DFT results

r2SCAN+D3(BJ)-ATM predicts that Cl-site Br in a sheet of Y$_2$GeCl$_2$ (sublattice concentration 1/14) (remark: doubtful: it includes the strain energy of another functional's geometry) has an energy of substitution of 0.35 eV.
HSEsol predicts that the (100) surface of LaPd5Al2 in I4/mmm (10.4 Å film) has a D(E) averaged from about 0.2 eV below to about 0.2 eV above E$_F$ of 0.358 states/eV per atom.
vdW-DF3-opt2 gives Sn$_2$Si$_5$C$_4$Ge$_3$ in Cm (remark: doubtful: it includes the strain energy of another functional's geometry) a ΔH$_f$ of 0.35 eV atom⁻¹.
GGA-PBEsol gives Ga-site Pb in Mn$_3$Ga in P2$_1$/m (sublattice concentration 1/8) (remark: doubtful) a cell parameter a of 5.079 Å, a lattice constant b of 4.170 Å, a unit-cell parameter c of 5.247 Å, an average distance from the dopant site to its 12 nearest neighbors of 2.689 Å and a change in average atomic volume of 3.199 %.
GGA-PBEsol gives a neutral vanadium antisite on the Pt site (site 1 of 2) in VWPt6 in P-6m2 (24-atom simulation cell) a D(E) averaged from about 0.4 eV below to about 0.4 eV above E$_F$ of 0.876 states/eV per atom.
r²SCAN gives a Ti$_2$TaNi(110) slab in P4/mmm (6.3 Å slab) a specific surface energy of 2.20 J m-2.
HSE predicts that Zn-site Sn in stannite Cu$_2$ZnGeTe$_4$ (sublattice concentration 1/4) has a calculated gap between the highest occupied and lowest unoccupied levels of 0.000 eV.
WC predicts that a (110)-cut slab of GaAlGe (thickness: approx. 11 Å, indexing: ordered cell) has a workfunction of 4.21 eV.
DFT-LDA predicts that La-site Sr in Cs$_2$LaLuS$_4$ in P$\bar{3}$m1 (sublattice concentration 1/4) (remark: doubtful) has a total magnetic moment per cell of 0.179 μB and a largest atomic spin magnetic moment of 0.010 μB.
r2SCAN+SOC predicts that a neutral vacant W site (site 1 of 2) in VW$_3$Cr$_2$B$_4$ in C2 (30-atom supercell) has a D(E) averaged from about 0.4 eV below to about 0.4 eV above E$_F$ of 0.424 states/eV per atom.
HSE12s predicts that lanthanum lutetium oxide in R$\bar{3}$ has a calculated electronic band gap of 5.70 eV. Experimentally, LaLuO3 (Pnma) has an optical gap of 5.6 eV (at an unstated temperature, on a single crystal).
optB88-vdW gives a neutral vacant In site (3-fold site) in IrIn$_3$ in Cmcm (supercell size: 24 atoms, chemical potential limit: In-rich) (remark: doubtful: it includes the strain energy of another functional's geometry) an energy of formation of 1.20 eV.
r²SCAN predicts that a Sc$_4$WRu$_5$(110) slab in P4/mmm (6.6 Å slab) has a specific surface energy of 2.25 J m-2.
r²SCAN predicts that a MgNi$_2$Ga(110) slab in P4/mmm (4.1 Å slab) (remark: doubtful) has a D(E) averaged from about 0.2 eV below to about 0.2 eV above E$_F$ of 0.792 states/eV per atom.
HSE predicts that a V$_5$S$_4$(101) slab in I4/m (8.8 Å slab) has a D(E) averaged from about 0.2 eV below to about 0.2 eV above E$_F$ of 0.359 states/eV per atom.
HSE06+D3(BJ) predicts that Re substituting for Ti in ZrTiSe4 in P2/m (1 in 4) has an energy of substitution of 3.57 eV.